First-principles data

YSnGe (Cmcm)
functional: DFT-r2SCAN
cell volume per atom: 24 Å³/atom

TiNb2Mo6 (P-1)
functional: DFT-r2SCAN
cell volume per atom: 16 Å³/atom

TlSr2PuBr8 (P2/m)
functional: r²SCAN+U
cell volume per atom: 39 Å³/atom

G-type Pr2Si2O7
functional: DFT-r2SCAN
cell volume per atom: 14 Å³/atom
observed: volume = 13.87 Å³/atom (diffraction)

TaNiIrPt (I-4m2)
functional: DFT-r2SCAN
cell volume per atom: 14 Å³/atom

Ni6RhZn2 (C2/m)
functional: DFT-r2SCAN
cell volume per atom: 11 Å³/atom

Mn2Pt4Zn3 (C2/m)
functional: DFT-r2SCAN
cell volume per atom: 14 Å³/atom

Co3TiO8 (P63mc)
functional: r²SCAN+U
cell volume per atom: 10 Å³/atom

Ra2La2Mn4O11 (Cmmm)
functional: r²SCAN+U
cell volume per atom: 13 Å³/atom

VFe14Al (Cmmm)
functional: DFT-r2SCAN
cell volume per atom: 12 Å³/atom

SrCrRhP2 (I-4m2)
functional: DFT-r2SCAN
cell volume per atom: 19 Å³/atom

Hf3ZrN (Immm)
functional: DFT-r2SCAN
cell volume per atom: 19 Å³/atom